Computed values

Formula & Symmetry & System & Functional & Remark & Result & measured \\
\hline
Fe2In3 & P-3m1 & +1% biaxial strain in the (0001) plane & HSE06 & - & calculated energy band gap 0.00 eV & - \\
InSnSb & I4mm & - & PET-OMat-S (machine-learned potential) & without LO-TO splitting & top zone-centre optical mode 91 cm^-1 & - \\
LaCuO3 & Ama2 & - & PBEsol & - & effective mass of electrons 2.75 m_0 & - \\
orthorhombic PbCsBr3 & Amm2 & - & r²SCAN & doubtful: it includes the strain energy of another functional's geometry & total energy with respect to the Pm-3m structure -7.40 meV/atom & - \\
rhombohedral NaCl3 & R-3m & -1% uniaxial strain parallel to [1-100] & PBEsol & - & strain energy per atom -0.029 meV/atom; longitudinal stress in uniaxial tension (+) or compression (−) -0.029 GPa & - \\
tetragonal FeN & I4/mmm & - & PET-OMat-S (machine-learned potential) & - & G_VRH 117.0 GPa; Young's modulus E in the Hill approximation 297.3 GPa; Poisson's ratio from the Hill-averaged bulk and shear moduli 0.271; longitudinal acoustic velocity (polycrystalline average) 7.260 km s⁻¹; polycrystalline transverse sound velocity 4.069 km s⁻¹; Debye temperature from elastic constants 668.3 K & - \\
rhombohedral CuAg & R-3m & - & r²SCAN & - & lattice constant a 2.777 Å; unit-cell edge length c 13.10 Å; ρ_calc 9.761 g/cm^3; mean NN distance 2.708 Å; shortest Ag–neighbor distance in the first coordination shell 2.708 Å; maximum distance from Ag to its first-shell neighbors 2.777 Å & CuAg (amorphous): density 9.75 g/cm³ (metallic glass) \\
triclinic InSeO3H & P-1 & - & r²SCAN & - & lattice constant a 3.791 Å; b-axis lattice constant 6.603 Å; unit-cell edge length c 6.646 Å; ρ_calc 5.005 g/cm^3; mean NN distance 1.752 Å & - \\
rhombohedral GaNiMg2O6 & R3 & (0001) biaxial strain, ε∥ = +1%, ε⊥ = 0 & PBEsol & - & density of states within about 0.2 eV of the Fermi energy 0.588 states/eV per atom; near-EF spin polarization -68.97 %; highest spin moment of any atom 0.227 Bohr magnetons; strain energy per atom 2.281 meV/atom; half-trace of the in-plane stress tensor (compression negative) 4.223 GPa & - \\
orthorhombic Co3P4 & Immm & - & LDA & doubtful: it includes the strain energy of another functional's geometry & E_f -0.23 eV atom⁻¹ & - \\
cubic TiBaS3 & Pm-3m & - & HISS & doubtful & calculated energy band gap 0.62 eV & TiBaS3 (hexagonal room-temperature phase, P63cm): band gap 0.3 eV (300 K, scanning tunnelling spectroscopy) \\
tetragonal Pd9Fe2Hf & P4/mmm & (110) biaxial strain, ε∥ = +2%, ε⊥ = 0 & HSE06 & - & magnetic moment 0.76 Bohr magnetons per atom & - \\
ScGeBiTe4 & - & 2D sheet, +1.5% in-plane biaxial strain & PET-MAD-S 1.6 (machine-learned potential) & - & strain energy per atom 2.885 meV/atom; mean in-plane stress (σxx + σyy)/2 (negative in compression) 1.333 N/m & - \\
Hf5FeAg4 & P4/mmm & - & HSE06 & doubtful: the cell isn't fully relaxed & density of states within about 0.2 eV of the Fermi energy 0.671 states/eV per atom; near-EF spin polarization 5.65 %; highest spin moment of any atom 2.219 Bohr magnetons & - \\
trigonal Te & P3121 & +2.4% uniaxial strain parallel to [0001] & r²SCAN & - & calculated energy band gap 0.26 eV & unstrained Te (hexagonal, P3121): band gap 0.33 eV \\
monoclinic Bi2Zn3S2Cl8 & C2/m & - & SevenNet-l3i5+D3(BJ) (machine-learned potential) & - & E_f -0.98 eV atom⁻¹ & - \\